defect stannite ZnGa2Se4 [I-42m], neutral Ga vacancy, 35-atom cell by hybrid DFT (HSE06) -> computed largest spacing between adjacent energy levels near the Fermi level 1.141 eV, net spin magnetization integrated over the cell 3 μB, largest atomic spin magnetic moment 0.413 μB [experimental value: undoped ZnGa2Se4 (defective stannite, I-42m): band gap = 2.44 eV (single crystal, 0 K, temperature-dependent optical absorption)]
IrSn [P-3m1, #164], iridium-site lutetium (Lu(Ir)), substitution level 1/18 by optPBE-vdW -> density of states within about 0.4 eV of the Fermi energy 0.441 states/eV per atom
HfZrGe2 [R-3m, #166], neutral zirconium on the hafnium site (Zr(Hf)), cell size N_atoms = 28 by DFT-PBEsol -> density of states within about 0.4 eV of the Fermi energy 0.270 states/eV per atom
chalcopyrite ZnGeAs2 [I-42d, #122] by DFT (r2SCAN) -> unit-cell parameter a 5.673 Å, length of lattice vector c 11.20 Å [experimental value: a = 5.672, c = 11.153 Å (chalcopyrite, 298 K)]
Sn2BiSbSe5(010) [Cm, #8], t_film = 11.7 Å by DFT-PBEsol -> surface energy σ 0.2 J/m²
monoclinic AlNbO4 [C2/m], As substituting for Al, 1 in 6 by r2SCANh -> computed largest spacing between adjacent energy levels near the Fermi level 2.984 eV, computed HOMO-LUMO energy gap ΔEHL 2.984 eV
Ga4AlAs5(100) [I-4, #82], t_film = 9.0 Å by DFT-PBEsol -> electron affinity 4.1 eV
Nb3Te2 [I4/mmm, #139], neutral missing niobium atom (v(Nb)) (9-fold site), Te-rich limit, 25-atom supercell by vdW-DF3-opt1 (remark: doubtful: it includes the strain energy of another functional's geometry) -> formation enthalpy 1.5 eV
Ti5NbAl2C4 [P3m1, #156], neutral aluminum on the titanium site (Al(Ti)) (site 3 of 5), cell size N_atoms = 48 by DFT (r2SCAN) -> density of states within about 0.4 eV of the Fermi energy 0.293 states/eV per atom
Zr3Pt2AuAl3 [P31m, #157] by optB88-vdW -> density of states within about 0.4 eV of the Fermi energy 0.548 states/eV per atom
NbMo3 [P4/mmm, #123], neutral missing niobium atom (v(Nb)), Nb-rich limit, 32-atom supercell by PET-OMat-S (machine-learned potential) -> formation enthalpy 4.0 eV
LaCo2Ga5(010) [Immm, #71], t_film = 10.2 Å by DFT (LDA) -> work function Φ 4.2 eV
Pt3RhAl4 [Im-3m] by DFT (r2SCAN) (remark: doubtful: the cell and its end members may not have kept one structure) -> formation energy referenced to the Pm-3m phases of RhAl and PtAl 17.13 meV/atom
Ti2CuAl [P3m1, #156], aluminum-site silicon (Si(Al)) (next to 6 Al, 3 Cu and 3 Ti), substitution level 1/8 by hybrid DFT (HSE06) (remark: doubtful: the cell isn't fully relaxed) -> substitution energy 0.2 eV
VP4(001) [C2/m, #12], t_film = 9.8 Å by DFT (r2SCAN) -> density of states within about 0.2 eV of the Fermi energy 0.379 states/eV per atom
TiWB2 [Amm2, #38], neutral titanium on the tungsten site (Ti(W)), cell size N_atoms = 28 by DFT-PBEsol -> density of states within about 0.4 eV of the Fermi energy 0.229 states/eV per atom
BaMoO3 [R-3m], neutral Mo vacancy (site 1 of 2), 30-atom cell by DFT (r2SCAN) -> mean outward displacement of first-shell atoms from the defect site 0.035 Å, displacement d_max of the most displaced host atom 0.332 Å
SbSe11Cl6 [P1, #1], middle one of the dopant pairs by optB88-vdW (remark: doubtful: it includes the strain energy of another functional's geometry) -> pair binding energy (negative = bound) 0.046 eV
SrSnF6 [R-3, #148], tin-site aluminum (Al(Sn)), substitution level 1/4 by DFT-PBEsol -> net spin magnetization integrated over the cell 1 μB, largest atomic spin magnetic moment 0.157 μB
MgLu2TiO6 [P21/c, #14], titanium-site scandium (Sc(Ti)), substitution level 1/4 by HSEsol -> computed largest spacing between adjacent energy levels near the Fermi level 4.567 eV, computed HOMO-LUMO energy gap ΔEHL 0.433 eV, net spin magnetization integrated over the cell 1 μB, largest atomic spin magnetic moment 0.266 μB
In6N2P3Sb [Pm], neutral In-on-P antisite (site 1 of 3), 24-atom cell by optB88-vdW -> density of states within about 0.4 eV of the Fermi energy 0.259 states/eV per atom
Y2IrSi2 [C2/m, #12], silicon-site nickel (Ni(Si)) (next to 1 Ir, 1 Si and 7 Y), substitution level 1/12 by DFT (r2SCAN) -> unit-cell parameter a 10.65 Å, b 4.187 Å, length of lattice vector c 10.05 Å, ⟨d⟩ from the doped site to its 9 NNs 2.859 Å, change in average atomic volume 0.083 %
gray As [R-3m, #166], nanosheet, 1 monolayer by HSEsol -> IP 5.9 eV
Cs2KRhCl6 [Fm-3m, #225] by DFT-PBEsol -> elastic stiffness constant C44 6.04 GPa, νH 0.294, longitudinal sound speed in the polycrystalline material 3.140 km s⁻¹, transverse sound velocity vt of the polycrystalline aggregate 1.695 km s⁻¹, elastic Debye temperature θD 183.1 K
Mg2Hf2Pt3(10-11) [R-3m, #166], t_film = 3.9 Å by DFT (r2SCAN) -> nearest-neighbor distance averaged over all atoms 2.531 Å, z_max − z_min of the slab's atomic positions 2.645 Å, closest atom–atom distance 2.475 Å
SrMgAu5 [I-4m2, #119] by DFT-PBEsol -> elastic stiffness constant C33 178.2 GPa, elastic stiffness constant C44 21.65 GPa, νH 0.376, longitudinal sound speed in the polycrystalline material 3.221 km s⁻¹, transverse sound velocity vt of the polycrystalline aggregate 1.434 km s⁻¹, elastic Debye temperature θD 178.6 K
Ga6P3AsSb2 [P3m1, #156], neutral missing gallium atom (v(Ga)) (site 4 of 6), cell size N_atoms = 36 by mBEEF (remark: doubtful: the moment doesn't fit the electron count, so bands are partly filled on this k-mesh) -> net spin magnetization integrated over the cell 1.75 μB, largest atomic spin magnetic moment 0.233 μB
RbMoTeO6(11-20) [P312, #149], t_film = 8.0 Å by DFT (LDA) -> computed Eg 0.0 eV
Ca2In3 [Fdd2, #43] by MS-PBEl -> computed Eg 0.0 eV
CuGeAsSe [R3m] by PET-OMat-S (machine-learned potential) (remark: without LO-TO splitting) -> highest Γ-point phonon frequency 269 cm⁻¹
Cr5B2P [Fmmm, #69], chromium-site molybdenum (Mo(Cr)) (9-fold site), substitution level 1/20 by hybrid DFT (HSE06) -> density of states within about 0.4 eV of the Fermi energy 0.579 states/eV per atom
CsRbMgFeH6 [P3m1, #156] by DFT (LDA) -> enthalpy of formation -0.4 eV/atom